NiPtCu4Fe2 (Amm2) by DFT (r2SCAN) → volume 12.2 Å³ per atom
Y2MgGe2 (P4/mbm), neutral missing Y atom, 30-atom cell, from the pure elements by MACE-MPA-0 (machine-learned potential) → defect formation energy 2.83 eV
Zn2MgCdS3Se (Cm) by PET-OMAD-S (machine-learned potential) → bulk modulus 63 GPa
C15 BiAu2 by DFT-PBE (remark: doubtful) → density of states within about 0.4 eV of the Fermi level 0.232 states/eV per atom
NiSi(001) surface (Pmmn), 14.0 Å film by DFT-PBEsol → mean distance to the nearest neighbour 2.328 Å, distance between the film's outermost nuclei 12.55 Å, shortest distance between two atoms 2.320 Å
VAlSe4 (P2/m), nanosheet, 2 layers by DFT (LDA) → net moment 0.00 μB per atom
TiZr3N4 (P4/mmm), C replacing N (next to 1 Ti and 5 Zr), 1 in 16 by DFT-PBEsol → density of states within about 0.4 eV of the Fermi level 0.359 states/eV per atom
In3AlSbAs3 (R3m) by DFT-PBE → calculated gap between filled and empty levels 0.182 eV
HgCdSTe (Pmm2), Bi replacing Cd, 1 in 8 by DFT (r2SCAN) → calculated widest gap near the Fermi level 0.514 eV, calculated gap between filled and empty levels 0.000 eV
fluorite-type ScH2 (Fm-3m) by DFT-PBEsol → density of states within about 0.2 eV of the Fermi level 0.234 states/eV per atom, mean Fermi velocity 5.662 10⁵ m/s
V6GeSi (Pm-3) by PET-OMat-S (machine-learned potential) → volume 13.3 Å³ per atom
Ga2AgLiTe4 (I-4) by DFT-PBEsol → highest zone-centre vibration of the computed cell 333.1 cm⁻¹, energy of mixing from AgGaTe2 and LiGaTe2 in the I-42d structure 0.010 meV/atom
RbBSe3(010) surface (P21/c), 12.3 Å film by DFT-PBE → ionization potential 3.77 eV
ZrPtSi2 (Pmn21), Ir substituting for Pt, 1 in 8 by DFT-PBEsol → density of states within about 0.4 eV of the Fermi level 0.342 states/eV per atom
SnCu3(0001) surface (P63/mmc), 8.6 Å film by LDA (VWN) (remark: doubtful: it includes the strain energy of another functional's geometry) → surface energy 1.36 J/m²
AlIn2N3 (P3m1) by DFT-PBE → calculated widest gap near the Fermi level 0.296 eV, calculated gap between filled and empty levels 0.296 eV
TiZrS4 (P-3m1), Bi replacing Ti, 1 in 4 by PBE+D3(BJ) → lattice constant a 3.601 Å, lattice constant c 11.11 Å, mean distance from the doped site to its 6 nearest neighbours 2.672 Å, change in volume per atom 4.162 %
WTi(010) surface (Cmmm), 11.4 Å film by DFT-PBEsol (remark: doubtful: it includes the strain energy of another functional's geometry) → surface energy 2.82 J/m²
ZrO2 (Ccce), Y replacing Zr, under +2% of biaxial strain in the (110) plane, 1 in 8 by DFT (LDA) (remark: doubtful) → net spin moment of the cell 0.459 μB, largest spin moment on one atom 0.030 μB
Al2Ga2InAs5 (Cm) by DFT-PBE → energy of formation -0.37 eV per atom
CdSiBi2(110) surface (I-42d), 4.6 Å film by DFT (r2SCAN) → surface energy 0.34 J/m²
CuCoSi2, (010)-oriented film, about 12 Å thick (on the ordered crystal's own axes), with Au for the outermost Cu by DFT-PBE → work function 4.26 eV
wurtzite InSb(10-10) surface, 8.0 Å film by DFT-PBEsol → electron affinity 3.94 eV [experiment: InSb (zincblende, F-43m): electron affinity 4.6 eV (300 K)]
Na3PSe4 (P-421c) by DFT-PBE → energy of formation -0.76 eV per atom
GaAl3P4 (P-43m) by MS2 → volume 20.6 Å³ per atom
L12 Sn3La(111) surface (Pm-3m), 5.5 Å film by PW91 (remark: doubtful) → density of states within about 0.2 eV of the Fermi level 0.505 states/eV per atom
GdN, (001)-oriented film, about 12 Å thick by DFT (LDA) → lattice constant a 3.456 Å, mean distance to the nearest neighbour 2.353 Å, height between the outermost atoms 9.673 Å
SnO (Pmn21), nanosheet, 4 layers by DFT (LDA) (remark: doubtful: it includes the strain energy of another functional's geometry) → cleavage energy 0.29 J/m²
MgSiO3(100) surface (C2/m), 20.7 Å film by DFT-PBEsol → surface energy 1.13 J/m²
Janus SnSSe, nanosheet, 3 layers by LDA (VWN) → calculated band gap 0.54 eV [experiment: SnSSe (alloy, P-3m1): band gap 1.59 eV (nanostructure, diffuse reflectance)]
zinc-blende SiGe, neutral missing Si atom, 32-atom cell by DFT-PBEsol → mean outward shift of the defect site's first shell of neighbours -0.190 Å, largest shift of a host atom 0.190 Å
Sn3In3Au2Ni2 (P3m1), Ga replacing Sn (site 3 of 3), 16.7% Ga by DFT-PBEsol → density of states within about 0.4 eV of the Fermi level 0.357 states/eV per atom